Computed values

compound  space group  functional  remark  highest phonon wavenumber at q = 0 (without LO–TO splitting) [cm⁻¹]  expt.
vacancy-ordered double perovskite Cs2SnBr6  -  r²SCAN+rVV10  without LO-TO splitting  211  highest zone-centre phonon = 222 cm⁻¹ (298 K, nu3 (t1u) mode)
Na2HfF6  P2_1/c, monoclinic  r2SCAN  without LO-TO splitting  563  -
Sr2NiZrO6  R-3, rhombohedral  r2SCAN  without LO-TO splitting  799  -
CuSeCN  P6_3mc, hexagonal  r²SCAN+rVV10  without LO-TO splitting  2191  -
Cs2LiScCl6  Fm-3m, cubic  r²SCAN+rVV10  without LO-TO splitting  305  -
Y2WO6  P212121  r2SCAN  without LO-TO splitting  843  -
Cu2BrCl  R-3m  r2SCAN  without LO-TO splitting  186  -
TaNbB2O8  I-4m2  r2SCAN  without LO-TO splitting  995  -
Li3NbO4  Pmn2_1, orthorhombic  r2SCAN  without LO-TO splitting  826  -
K2TiS3  Cmcm  r2SCAN  without LO-TO splitting  477  -
CsNbMoO6  P41  r2SCAN  without LO-TO splitting  925  -
AgReO4  I41/a  r²SCAN+rVV10  without LO-TO splitting  955  highest zone-centre phonon = 943 cm⁻¹ (powder, Raman)
K2CdSn4  Imm2, orthorhombic  r²SCAN+rVV10  without LO-TO splitting  178  -
SrNiO2  Cmcm  r2SCAN  without LO-TO splitting  615  -
PbBiO2Cl  P4/mmm  r2SCAN  without LO-TO splitting  506  -
TlSeCN  Pbcm, orthorhombic  r²SCAN+rVV10  without LO-TO splitting  2062  -
PaO2(IO3)  Pna2_1, orthorhombic  r2SCAN  without LO-TO splitting  857  -
PbI2  P-3m1, trigonal  LDA  without LO-TO splitting  116  PbI2 (P-3m1): highest zone-centre phonon = 93.97 cm⁻¹ (film, Raman spectroscopy)
Li2Si3O7  Cmc2_1, orthorhombic  r²SCAN+rVV10  without LO-TO splitting  1240  -
Ca2Pb7F18  P4_2/mnm, tetragonal  PBEsol  without LO-TO splitting  350  -
K2MgF4  I4/mmm  r2SCAN  without LO-TO splitting  493  -
RaZrO3  Pm-3m, cubic  r2SCAN  without LO-TO splitting  452  -
Ba2AlTaO6  Fm-3m  r2SCAN  without LO-TO splitting  782  -
Ba2ZnF6  I4/mmm  r2SCAN  without LO-TO splitting  474  -